DFT results

crystal, symmetry, system, experiment, theory, remark, result
CaBiBS4, "C2/m, no. 12", -, -, LDA, doubtful: it includes the strain energy of another functional's geometry, formation energy -0.93 eV/atom
Ba3La4O9, "R32, no. 155", -, -, r²SCAN0, -, calculated lowest direct band-gap energy E_dir 5.305 eV
ZnInGaTe2S2, "P1, no. 1", -, -, PBE0, -, calculated lowest direct band-gap energy E_dir 2.589 eV
LuB2C2, "P4/mbm, no. 127", -, -, MS-B86bl, -, formation energy -0.42 eV/atom
La2Ag2SiZn, "P3m1, no. 156", lattice parameters set to La2Ag2SiSn values, -, optB88-vdW, -, density of states within about 0.2 eV of the Fermi energy 0.959 states/eV per atom
chalcopyrite ZnGeP2, -, shear strain of +1.12% between the [100] and [001] directions, unstrained ZnGeP2 (I-42d): highest zone-centre phonon = 399 cm⁻¹ (optical phonon spectroscopy), PBEsol, without LO-TO splitting, ω_max(Γ) 387 cm-1
ordered Ga0.5Al0.5Sb, "Pmm2, no. 25", -, -, r2SCAN, -, calculated lowest direct band-gap energy E_dir 1.037 eV
Rh7In, Fm-3m, -, -, PBEsol, -, density of states within about 0.2 eV of the Fermi energy 1.035 states/eV per atom; G_H 137.2 GPa; Young's modulus (Voigt–Reuss–Hill average) 349.9 GPa; C11 383.7 GPa; C12 197.9 GPa; C44 178.1 GPa